Calculated properties

compound & symmetry & case & functional & remark & highest-frequency Γ mode without LO–TO splitting [cm^-1] & experimental value \\
\hline
MnSe & P63/mmc & +1% biaxial strain in the (10-10) plane & MACE-MPA-0 (machine-learned potential) & without LO-TO splitting & 175 & - \\
Ag3Pt & Pnnm, orthorhombic & - & EAM (force field) & without LO-TO splitting & 204 & - \\
AlTlHfP2 & P-4m2, tetragonal & - & PET-OMAD-S (machine-learned potential) & without LO-TO splitting & 315 & - \\
B2 PdMg & - & uniaxial strain ∥ [001]: +3% & EAM (force field) & without LO-TO splitting & 289 & - \\
ZnTe (zinc telluride) & - & - & GGA-PBE & without LO-TO splitting & 168 & highest zone-centre phonon 177 cm⁻¹ (zinc blende, single crystal, 300 K, off-resonance Raman) \\
ordered Mg0.25Zn0.75O & Pmm2, orthorhombic & biaxial ε_∥ = -2%, (001) plane & PET-OMat-S (machine-learned potential) & without LO-TO splitting & 543 & - \\
Pb3GeSn2 & P3m1, trigonal & - & PET-OMat-S (machine-learned potential) & without LO-TO splitting & 185 & - \\
InGaAlAs3 & P3m1 & - & PET-OMat-S (machine-learned potential) & without LO-TO splitting & 345 & - \\